Calculated properties

| crystal | space group | case | theory | remark | result | observed |
|---|---|---|---|---|---|---|
| Ti2HfGeO8 | P2/m | - | GGA-PBEsol | - | elastic Debye temperature 642.5 K | - |
| ScRh2Pt | P4/mmm | - | PET-OMat-S (machine-learned potential) | - | bulk modulus 183 GPa | - |
| VY2PO8 | I-4m2 | - | r²SCAN | - | hole mass (harmonic mean over directions) 4.467 m_e; shear modulus (Hill average) 56.76 GPa; Young's modulus (Hill average) 150.4 GPa; highest zone-centre vibration of the computed cell 1021 cm⁻¹; energy of mixing from YPO4 and YVO4 in the I41/amd structure 7.404 meV/atom; Poisson's ratio (Hill average) 0.325 | - |
| ZnCd2SSe2 | P3m1 | - | GGA-PBEsol | - | volume 25.0 Å³/atom | - |
| ScY3Mg2 | P4/mmm | - | r²SCAN | - | formation energy -0.06 eV/atom | - |
| α-beryllium monoxide | - | under uniaxial strain of +3.6% in the [1-100] direction | SevenNet-0 (machine-learned potential) | - | volume 7.2 Å³/atom | unstrained BeO (P63mc): volume = 6.90 Å³/atom (diffraction) |
| B4N3P | Cm | - | AM05 | doubtful: it includes the strain energy of another functional's geometry | formation energy -0.82 eV/atom | - |
| Sn4Ge7Si | P3m1 | - | r²SCAN | without LO-TO splitting | highest zone-center phonon frequency 363 cm-1 | - |
| SnCu | P6/mmm | - | r2SCAN+D3(BJ)-ATM | - | calculated band gap 0.00 eV | - |
| P2Se | P21/m | +1.5% biaxial strain in the (001) plane | r2SCAN+D3(BJ) | - | lattice constant a 5.363 Å; lattice constant b 3.427 Å; lattice constant c 7.379 Å; density 3.623 g/cm³; mean distance to the nearest neighbour 2.276 Å; shortest distance from Se to its first shell of neighbours 2.325 Å | - |
| Ga2In2As3Sb | P3m1 | - | GGA-PBEsol | - | elastic constant C44 22.03 GPa; Poisson's ratio (Hill average) 0.293; Vickers hardness (empirical estimate) 3.978 GPa; longitudinal speed of sound in a polycrystal 4.035 km/s; transverse speed of sound in a polycrystal 2.184 km/s; elastic Debye temperature 242.2 K | - |
| BiSb3S4F4 | Pm | - | r2SCAN+D3(BJ) | doubtful | hole mass (harmonic mean over directions) 1.622 m_e | - |
| trigonal Se | P3121 | +4.5% biaxial strain in the (0001) plane | r2SCAN+D3(BJ) | - | volume 29.0 Å³/atom | unstrained Se (P3121): volume = 26.10 Å³/atom (diffraction) |
| Hg2AuBSe4 | I-4 | - | HSE | - | calculated band gap 0.16 eV | - |
| ZrWCoSi2 | I-4m2 | -3% biaxial strain in the (110) plane | HSE | doubtful; without LO-TO splitting | highest zone-center phonon frequency 569 cm-1 | - |
| Ca4H6BrCl | C2/m | under biaxial strain of +1.5% in the (010) plane, other dimensions fixed | r²SCAN | - | energy relative to the unstrained cell 2.065 meV/atom; mean in-plane stress, positive in tension 1.460 GPa | - |
| ordered Ga0.5Al0.5N | P4/nmm | (001)-plane biaxial strain: +1.6% | HSE | - | calculated smallest direct gap 3.283 eV | - |
| Nb8Ga | Fmmm | - | rev-vdW-DF2 | doubtful: it includes the strain energy of another functional's geometry | formation energy -0.04 eV/atom | - |
| Ba4H4At3Cl | I4mm | - | DD-RSH-CAM | - | calculated band gap 4.73 eV | - |
| SrCaSb4 | P-1 | -1% biaxial strain in the (001) plane | GGA-PBEsol | - | lowest optical phonon at the zone centre (negative if imaginary) 41.01 cm⁻¹ | - |
| Cu2SrO2 | I4_1/amd | - | r2SCAN+D4 | - | lowest optical phonon at the zone centre (negative if imaginary) 56.07 cm⁻¹; mean electronic relative permittivity 5.588; long-wavelength refractive index (mean over directions) 2.364; birefringence (extraordinary less ordinary index) -0.071 | - |
| BaSrMgAs2 | Cmc21 | - | HSE | - | calculated band gap 1.57 eV | - |
| MnNbTa | Imma | - | GGA-PBEsol | - | density of states within about 0.2 eV of the Fermi level 0.914 states/eV per atom; spin polarisation near the Fermi level 16.60 %; shear modulus (Hill average) 65.86 GPa; Young's modulus (Hill average) 179.2 GPa; largest spin moment on one atom 0.843 μB; Poisson's ratio (Hill average) 0.361 | - |
| Ga4ScLa | P6/mmm | - | HSE | - | lowest optical phonon at the zone centre (negative if imaginary) 45.02 cm⁻¹ | - |
| HgPd5 | Cmmm | - | LDA | - | calculated band gap 0.00 eV | - |
| rhombohedral aluminium trifluoride | - | - | GGA-PBEsol | - | bulk modulus 41 GPa | bulk modulus = 53.06 GPa (powder, 295 K, diamond-anvil X-ray diffraction) |
| magnesium boronitride (Mg3BN3) | P4/mmm | under uniaxial strain of -1% in the [001] direction | HSE | - | calculated band gap 1.17 eV | - |
| cubic cadmium monosulfide | F-43m | (111)-plane biaxial strain: +2% | Stillinger-Weber (force field) | - | energy relative to the unstrained cell 8.302 meV/atom; mean in-plane stress, positive in tension 2.602 GPa | - |
| Zn2Cd2CaTe5 | R3m | - | PET-OMat-S (machine-learned potential) | - | lowest optical phonon at the zone centre (negative if imaginary) 11.69 cm⁻¹ | - |
| ZrInGa2 | I-4m2 | - | rev-vdW-DF2 | - | density of states within about 0.2 eV of the Fermi level 0.287 states/eV per atom; mean Fermi velocity 7.446 10⁵ m/s | - |
| CaSn2Te3 | P-3m1 | - | TM | - | volume 31.7 Å³/atom | - |
| Cu4S3O | I-42m | at 5 GPa | HSE | - | density of states within about 0.2 eV of the Fermi level 0.320 states/eV per atom | - |